First-principles data

As measured, Ti3Cu4 (I4/mmm) has an ordered moment of 0.17 μB (single crystal, for Ti, 5 K, single-crystal neutron diffraction). When Ti3Cu4 (I4/mmm) is calculated with GGA-PBEsol, the density of states within about 0.2 eV of the Fermi level is 0.523 states/eV per atom, the spin polarisation near the Fermi level is 1.84 % and the largest spin moment on one atom is 0.247 μB. When TaAg8 (I4/mmm) (+1.6% biaxial strain in the (001) plane) is calculated with mTASK, the density of states within about 0.2 eV of the Fermi level is 0.555 states/eV per atom. We ran N12 on CsRb3Cu2Sn2 (Pm) ((010) in-plane biaxial strain of +1%) and found that its density of states within about 0.2 eV of the Fermi level is 0.725 states/eV per atom. When RePtS3Se (P3m1) (on the lattice of TaPtS3Se) is calculated with r2SCAN meta-GGA, the density of states within about 0.2 eV of the Fermi level is 0.422 states/eV per atom, the spin polarisation near the Fermi level is 83.13 % and the largest spin moment on one atom is 0.719 μB. We ran MS-B86bl on HfPd8 (I4/mmm) and found that its density of states within about 0.2 eV of the Fermi level is 0.934 states/eV per atom. We ran HSE06 hybrid DFT on Ti2V2C3 (R3m) ((0001) in-plane biaxial strain of +2%) and found that its density of states within about 0.2 eV of the Fermi level is 0.154 states/eV per atom. When CrFePt6 (P4/mmm) is calculated with r2SCAN meta-GGA, the density of states within about 0.2 eV of the Fermi level is 0.954 states/eV per atom, the spin polarisation near the Fermi level is 43.92 % and the largest spin moment on one atom is 3.674 μB. We ran OFR2 on Y3Pd3CdPb2 (Amm2) and found that its density of states within about 0.2 eV of the Fermi level is 0.588 states/eV per atom. We ran GGA-PBEsol on Fe2PtAu3Ir2 (Pmmm) (-1.6% biaxial strain in the (010) plane) and found that its density of states within about 0.2 eV of the Fermi level is 1.015 states/eV per atom, its spin polarisation near the Fermi level is -47.99 %, its largest spin moment on one atom is 3.137 μB, its energy relative to the unstrained cell is 6.490 meV/atom and its mean in-plane stress, positive in tension is -4.493 GPa. We ran GGA-PBEsol on PdNi4In (P-6m2) and found that its density of states within about 0.2 eV of the Fermi level is 1.447 states/eV per atom, its spin polarisation near the Fermi level is -42.77 % and its largest spin moment on one atom is 0.349 μB. We ran GGA-PBEsol on V6WSi (Pm-3) and found that its density of states within about 0.2 eV of the Fermi level is 0.816 states/eV per atom, its shear modulus (Hill average) is 86.47 GPa, its Young's modulus (Hill average) is 228.5 GPa, its elastic constant C11 is 329.7 GPa, its elastic constant C12 is 155.0 GPa and its elastic constant C44 is 85.90 GPa. We ran r2SCAN meta-GGA on CoNiAg2 (P-6m2) (remark: doubtful: two programs disagree under PBEsol) and found that its density of states within about 0.2 eV of the Fermi level is 0.759 states/eV per atom and its largest spin moment on one atom is 2.006 μB. When Ca3PdGa3Ge2 (P-62m) (+3% biaxial strain parallel to (0001), zero out-of-plane strain) is calculated with DFT-LDA, the density of states within about 0.2 eV of the Fermi level is 0.342 states/eV per atom. We ran vdW-DF3-opt2 on Co4LiGaGe2 (P4/mmm) and found that its density of states within about 0.2 eV of the Fermi level is 0.647 states/eV per atom. When Ca2CuGa3Al4 (P-4m2) is calculated with WC, the density of states within about 0.2 eV of the Fermi level is 0.225 states/eV per atom. When L10 VRh (+1% strain applied along the [100] axis) is calculated with HISS, the density of states within about 0.2 eV of the Fermi level is 0.737 states/eV per atom, the mean Fermi velocity is 6.272 10⁵ m/s, the energy relative to the unstrained cell is 1.645 meV/atom and the uniaxial stress, positive in tension is 3.522 GPa. We ran GGA-PBEsol on L12 NbCo3 (+1.6% strain applied along the [001] axis) and found that its density of states within about 0.2 eV of the Fermi level is 0.959 states/eV per atom, its mean Fermi velocity is 2.662 10⁵ m/s, its energy relative to the unstrained cell is 2.563 meV/atom and its uniaxial stress, positive in tension is 4.442 GPa. We ran GGA-PBEsol on LaNiO2 (P4/mmm) (at 5 GPa) and found that its density of states within about 0.2 eV of the Fermi level is 0.313 states/eV per atom, its mean Fermi velocity is 4.937 10⁵ m/s, its spin polarisation near the Fermi level is -7.43 % and its largest spin moment on one atom is 0.109 μB. We ran vdW-DF3-opt1 on PbZn4Te5 (R-3m) (remark: doubtful) and found that its density of states within about 0.2 eV of the Fermi level is 0.342 states/eV per atom. We ran rev-vdW-DF2 on SnTe2 (P6_3mc) ((0001) in-plane biaxial strain of -3%) (remark: doubtful: it relaxed to a cell whose proportions differ from the given one's by over 8%) and found that its density of states within about 0.2 eV of the Fermi level is 0.585 states/eV per atom, its energy relative to the unstrained cell is 9.914 meV/atom and its mean in-plane stress, positive in tension is -1.696 GPa. When Hf3ZrC2Te2 (P3m1) is calculated with HSE06 hybrid DFT, the density of states within about 0.2 eV of the Fermi level is 0.183 states/eV per atom. When Hf2Ti4NiSb (Pm) (+0.8% biaxial strain in the (100) plane) is calculated with r2SCAN meta-GGA, the density of states within about 0.2 eV of the Fermi level is 0.926 states/eV per atom, the energy relative to the unstrained cell is 1.769 meV/atom and the mean in-plane stress, positive in tension is 1.918 GPa. We ran r2SCAN+SOC on Y3RuTl3Ge2 (P-62m) and found that its density of states within about 0.2 eV of the Fermi level is 0.270 states/eV per atom. As measured, MnCo2Ge (Fm-3m) has an ordered moment of 3.6 μB (L21, for Mn). We ran GGA-PBEsol on MnCo2Ge (Fm-3m) and found that its density of states within about 0.2 eV of the Fermi level is 0.316 states/eV per atom, its mean Fermi velocity is 5.079 10⁵ m/s, its spin polarisation near the Fermi level is 96.99 %, its largest spin moment on one atom is 2.993 μB, its magnetocrystalline anisotropy (positive for an easy axis) is 0.000 meV/atom and its magnetocrystalline anisotropy per volume (positive for an easy axis) is 0.000 MJ/m³. We ran r2SCAN meta-GGA on LiHf2Cl6 (P-31m) (P = 1 GPa) and found that its density of states within about 0.2 eV of the Fermi level is 0.779 states/eV per atom. We ran r2SCAN meta-GGA on CaCo2Ga2 (I4/mmm) (at the lattice parameters of CaCo2Si2) and found that its density of states within about 0.2 eV of the Fermi level is 0.576 states/eV per atom. When Hf2MoGe2 (P4/mbm) is calculated with GGA-PBEsol, the density of states within about 0.2 eV of the Fermi level is 0.287 states/eV per atom, the shear modulus (Hill average) is 96.07 GPa, the Young's modulus (Hill average) is 243.3 GPa, the elastic constant C11 is 273.0 GPa, the elastic constant C12 is 167.7 GPa and the elastic constant C13 is 107.0 GPa. When ordered PuSe0.25S0.75 (Pm-3m) (+2.4% biaxial strain parallel to (001), zero out-of-plane strain) is calculated with DFT-LDA, the density of states within about 0.2 eV of the Fermi level is 3.395 states/eV per atom, the spin polarisation near the Fermi level is 89.39 %, the largest spin moment on one atom is 4.829 μB, the energy relative to the unstrained cell is 19.32 meV/atom and the mean in-plane stress, positive in tension is 5.594 GPa. We ran TM on L12 VRh3 (+2.4% biaxial strain parallel to (111), zero out-of-plane strain) and found that its density of states within about 0.2 eV of the Fermi level is 0.621 states/eV per atom, its mean Fermi velocity is 4.585 10⁵ m/s, its energy relative to the unstrained cell is 30.43 meV/atom and its mean in-plane stress, positive in tension is 14.74 GPa. When SiMnSe4 (C2/m) (+1% biaxial strain parallel to (100), zero out-of-plane strain) is calculated with HSE06 hybrid DFT, the density of states within about 0.2 eV of the Fermi level is 0.104 states/eV per atom, the spin polarisation near the Fermi level is 67.58 % and the largest spin moment on one atom is 3.757 μB. We ran HSE06 hybrid DFT on Zr2TaSb (P4/mmm) and found that its density of states within about 0.2 eV of the Fermi level is 0.380 states/eV per atom and its mean Fermi velocity is 5.756 10⁵ m/s. When Hf3Si (Pmmn) (at the lattice parameters of Ti3Si) is calculated with vdW-DF2, the density of states within about 0.2 eV of the Fermi level is 0.557 states/eV per atom.